Calculated properties

Si$_6$Sb$_3$As in R3m by HSE06+D3 => volume per atom 24.1 Å³/atom
ZrTi in Pmmn by DFT (r2SCAN) => volume per atom 20.6 Å³/atom
Ag$_2$HgSiTeS$_3$ in Cm by r2SCAN+rVV10 => volume per atom 23.7 Å³/atom
Li$_5$AgIn$_4$Al$_2$Te$_{12}$ in I$\bar{4}$ by DFT (r2SCAN) => volume per atom 32.4 Å³/atom
full-Heusler Ru$_2$MnGe by DFT (r2SCAN) => volume per atom 13.3 Å³/atom
Ni$_4$SiB in Pm by DFT (r2SCAN) => volume per atom 9.7 Å³/atom
LiCaPO$_4$ in P31c by DFT-PBEsol => volume per atom 11.6 Å³/atom [experiment: volume 11.63 Å³/atom (diffraction)]
Hf$_3$Ti in P6$_3$/mmc by DFT (r2SCAN) => volume per atom 21.1 Å³/atom
CsInO$_2$ in Pna2$_1$ by r2SCAN+rVV10 => volume per atom 20.9 Å³/atom
Si$_8$C$_8$H$_3$ in P6$_3$ by DFT (r2SCAN) => volume per atom 10.4 Å³/atom
Mn$_2$SnTe$_4$ in Pnma by r2SCAN+rVV10 => volume per atom 30.3 Å³/atom
TlCrSnS$_4$ in Pm by r2SCAN+rVV10 => volume per atom 24.2 Å³/atom
Ir$_2$Si$_3$S in P2$_1$ by HSEsol => volume per atom 15.0 Å³/atom
RuAl$_2$ in P6$_3$/mmc by HSE06+D3 => volume per atom 15.3 Å³/atom
Ba3SrO4 in I4/mmm by hybrid DFT (HSE06) => volume per atom 20.2 Å³/atom
Cu$_2$MgSnSe$_4$ in I$\bar{4}$ by DFT (r2SCAN) => volume per atom 24.0 Å³/atom